Computed values

Pb2HfTiO6 [P4/mmm] was studied in MACE-MPA-0 (machine-learned potential) (remark: without LO-TO splitting), where its ω_max(Γ) equals 718 cm⁻¹.
Be [P6_3/mmc] (under biaxial strain of +1.6% in the (0001) plane) was studied in AM05 (remark: doubtful; without LO-TO splitting), where its ω_max(Γ) equals 796 cm⁻¹.
Within MEAM (force field), L10 FePt [P4/mmm] ((001) plane strained biaxially by +1.6%, remaining dimensions unchanged) (remark: without LO-TO splitting) is found to have an ω_max(Γ) of 206 cm⁻¹.
Within DFT-PBEsol, cubic CsLiMoO4 (remark: without LO-TO splitting) is found to have an ω_max(Γ) of 943 cm⁻¹. In the lab, it shows a highest zone-centre phonon of 925 cm⁻¹ (single crystal, stimulated Raman scattering).
Within MACE-MPA-0 (machine-learned potential), YAlO3 [Cm] (remark: without LO-TO splitting) is found to have an ω_max(Γ) of 724 cm⁻¹.
Within PET-OMAD-S (machine-learned potential), rock-salt LaAs [Fm-3m] (+1% uniaxial strain along [111]) (remark: without LO-TO splitting) is found to have an ω_max(Γ) of 114 cm⁻¹.
Na2Li2SSe [R3m] was studied in SevenNet-0 (machine-learned potential) (remark: without LO-TO splitting), where its ω_max(Γ) equals 275 cm⁻¹.
Within EAM (force field), Co2PtNi9 [P4/mmm] (remark: without LO-TO splitting) is found to have an ω_max(Γ) of 312 cm⁻¹.
Within DFT-PBE, K2CdSe2O6 [R-3m] (+0.5% biaxial strain in the (0001) plane) (remark: without LO-TO splitting) is found to have an ω_max(Γ) of 771 cm⁻¹.
Within DFT-PBEsol, α-HScO2 [Pnma] (remark: without LO-TO splitting) is found to have an ω_max(Γ) of 2898 cm⁻¹.
Pt2NBr [P-4m2] was studied in MACE-MPA-0 (machine-learned potential) (remark: doubtful: it relaxed to a cell whose proportions differ from the given one's by over 8%; without LO-TO splitting), where its ω_max(Γ) equals 445 cm⁻¹.
hexagonal La2O3 [P-3m1] (under biaxial strain of -2.4% in the (0001) plane) was studied in DFT-PBE (remark: without LO-TO splitting), where its ω_max(Γ) equals 442 cm⁻¹. Experimentally, unstrained La2O3 (P-3m1) has a highest zone-centre phonon of 408 cm⁻¹ (single crystal, Raman spectroscopy).
NiAs-type TiAs [P6_3/mmc] (under biaxial strain of +1.6% in the (0001) plane) was studied in PET-MAD-S 1.6 (machine-learned potential) (remark: without LO-TO splitting), where its ω_max(Γ) equals 254 cm⁻¹.
cubic TiH2 was studied in DFT-r2SCAN (remark: without LO-TO splitting), where its ω_max(Γ) equals 1323 cm⁻¹.
t-HfO2 (+3% [100] uniaxial strain) was studied in PET-OMAD-S (machine-learned potential) (remark: without LO-TO splitting), where its ω_max(Γ) equals 647 cm⁻¹. In experiments on unstrained HfO2 (P21/c), the highest zone-centre phonon is 773 cm⁻¹ (Raman scattering).
Sr2ZrRuO6 [I4/m] was studied in MACE-MPA-0 (machine-learned potential) (remark: without LO-TO splitting), where its ω_max(Γ) equals 720 cm⁻¹.
YHf2Nb [Pmm2] was studied in PET-OMat-S (machine-learned potential) (remark: without LO-TO splitting), where its ω_max(Γ) equals 156 cm⁻¹.
AgAsBr4 [C2/m] was studied in MACE-MPA-0+D3(BJ) (machine-learned potential) (remark: without LO-TO splitting), where its ω_max(Γ) equals 220 cm⁻¹.
Within DFT-PBEsol, MgHf2O5 [Cmcm] (remark: without LO-TO splitting) is found to have an ω_max(Γ) of 741 cm⁻¹.
Within PET-OMat-S (machine-learned potential), a two-dimensional crystal of Pt3Te2 (isotropic in-plane strain of -2%) (remark: without LO-TO splitting) is found to have an ω_max(Γ) of 169 cm⁻¹.
Within PBE+D3(BJ), TiPtS2Se2 [P2/m] (with the lattice vectors of SnPtS2Se2) (remark: without LO-TO splitting) is found to have an ω_max(Γ) of 286 cm⁻¹.
Within DFT-PBE, Ga5AlN6 [P31m] (remark: without LO-TO splitting) is found to have an ω_max(Γ) of 670 cm⁻¹.
Within MACE-MPA-0 (machine-learned potential), Mg3Pd3As4 [P-43m] (remark: without LO-TO splitting) is found to have an ω_max(Γ) of 232 cm⁻¹.
Within DFT-PBEsol, ThPt2Si2 [I4/mmm] (under biaxial strain of -2.4% in the (100) plane) (remark: without LO-TO splitting) is found to have an ω_max(Γ) of 466 cm⁻¹.
wurtzite AlN was studied in DFT-PBEsol (remark: without LO-TO splitting), where its ω_max(Γ) equals 704 cm⁻¹. Measurements on AlN (F-43m) find a highest zone-centre phonon of 646 cm⁻¹ (film, infrared spectroscopic ellipsometry).
ZrMnGa2 [Cmmm] was studied in PET-OMat-S (machine-learned potential) (remark: without LO-TO splitting), where its ω_max(Γ) equals 234 cm⁻¹.
ordered CdSe0.5Te0.5 [R3m] was studied in DFT-PBEsol (remark: without LO-TO splitting), where its ω_max(Γ) equals 176 cm⁻¹.
K2LuAgI6 [Fm-3m] was studied in PET-OMat-S (machine-learned potential) (remark: without LO-TO splitting), where its ω_max(Γ) equals 132 cm⁻¹.
Within DFT-PBEsol, Li2MgTl [Fm-3m] (remark: without LO-TO splitting) is found to have an ω_max(Γ) of 322 cm⁻¹.
KLaZr2O6 [Amm2] was studied in SevenNet-0+D3(BJ) (machine-learned potential) (remark: without LO-TO splitting), where its ω_max(Γ) equals 753 cm⁻¹.
Y4GaN5 [R-3m] was studied in PET-MAD-S 1.6 (machine-learned potential) (remark: without LO-TO splitting), where its ω_max(Γ) equals 583 cm⁻¹.
Within DFT-PBE, Rb2PtCl4 [P4/mmm] (on the lattice of Cs2PtCl4) (remark: without LO-TO splitting) is found to have an ω_max(Γ) of 310 cm⁻¹.